First-principles data

Crystal  Space group  Case  Theory  Remark  Result  lab value
RbMgSbCl6  P312  lattice fixed to that of RbMgSbBr6  AM05  -  theoretical E_g^dir 3.492 eV  -
hexagonal ZnTe  P6_3mc  -  HSE06  -  theoretical E_g^dir 2.268 eV  ZnTe (P63mc): band gap = 2.3 eV (nanostructure, micro-photoluminescence of single nanowires at room temperature)
ordered Zn0.5Cd0.5HOF  Pm  -  mTASK  -  theoretical E_g^dir 4.594 eV  -
Ca3BeN2O  P4/mmm  -  mTASK  -  theoretical E_g^dir 3.108 eV  -
cubic diamond (C)  -  -  CAM-B3LYP  -  theoretical E_g^dir 10.20 eV  smallest direct gap = 7.3 eV (diamond, 298 K)
ordered BaSe0.5Te0.5  P4/mmm  -  rev-vdW-DF2  -  theoretical E_g^dir 1.684 eV  -
Bi2GeO5  Cmc2_1  biaxial ε_∥ = +3%, (001) plane  PBEsol  -  theoretical E_g^dir 2.513 eV  Bi2GeO5 (orthorhombic, Cmc21): optical gap = 3.35 eV (powder, nanostructure, from absorption edge near 370 nm, nanosheet microflowers, UV-vis diffuse reflectance)
ScSbS2  P1  -  LDA  -  theoretical E_g^dir 0.974 eV  -
zircon-type ScVO4  -  6 GPa  HISS  -  theoretical E_g^dir 5.106 eV  ScVO4 (I41/amd) at ambient pressure: optical gap = 3.49 eV (77 K, lowest band of the luminescence excitation spectrum)
CsSbCl6  R-3  biaxial ε_∥ = +2.4%, (0001) plane  HSE06  -  theoretical E_g^dir 3.393 eV  -
CdInPSe  R3m  -  LMBJ  -  theoretical E_g^dir 1.571 eV  -
Bi2O2S  Pnnm  +1% uniaxial strain along [001]  LDA (VWN)  -  theoretical E_g^dir 1.103 eV  -
ordered Hg0.25Zn0.75Se0.25Te0.75  R3m  3 GPa  r²SCANh  -  theoretical E_g^dir 0.862 eV  -
CClF3  Cmc2_1  6 GPa  HSE06+D3  -  theoretical E_g^dir 8.789 eV  -
ordered CdBeS0.5Te1.5  P3m1  -  SCAN  -  theoretical E_g^dir 0.800 eV  -
ordered Zn2Sn0.5Si0.5O4  I-4  -  PBEsol+D3(BJ)  -  theoretical E_g^dir 1.805 eV  -
GeSi5  Imm2  4 GPa  PBEsol+SOC  -  theoretical E_g^dir 0.851 eV  -
BaKAuF6  C2  -  PBEsol  doubtful: it relaxed to a cell whose proportions differ from the given one's by over 8%  theoretical E_g^dir 1.735 eV  -
YOF  F-43m  on the lattice of LaOF  PBEsol  -  theoretical E_g^dir 4.934 eV  unstrained YOF (R-3m): band gap = 7.2 eV (powder)
rhombohedral Bi2Te3  -  -1.2% [1-100] uniaxial strain  HSE06+D3  -  theoretical E_g^dir 0.903 eV; strain-induced change in total energy 0.267 meV/atom; uniaxial stress (tension positive) -0.581 GPa  unstrained Bi2Te3 (R-3m): smallest direct gap = 0.18 eV
ordered AlP0.5Sb0.5  Pmc2_1  biaxial ε_∥ = -1%, (001) plane  GLLB-SC  -  theoretical E_g^dir 1.689 eV  -
Cu3In3SiSe8  P-4  lattice fixed to that of Cu3Ga3SiSe8  HSE06  -  theoretical E_g^dir 1.656 eV  -
Rb2ScInBr6  R-3  -  HSEsol+SOC  -  theoretical E_g^dir 3.294 eV  -
ordered FrTlI1.5Br0.5  Pm  -2% [001] uniaxial strain  HSE06  -  theoretical E_g^dir 3.754 eV  -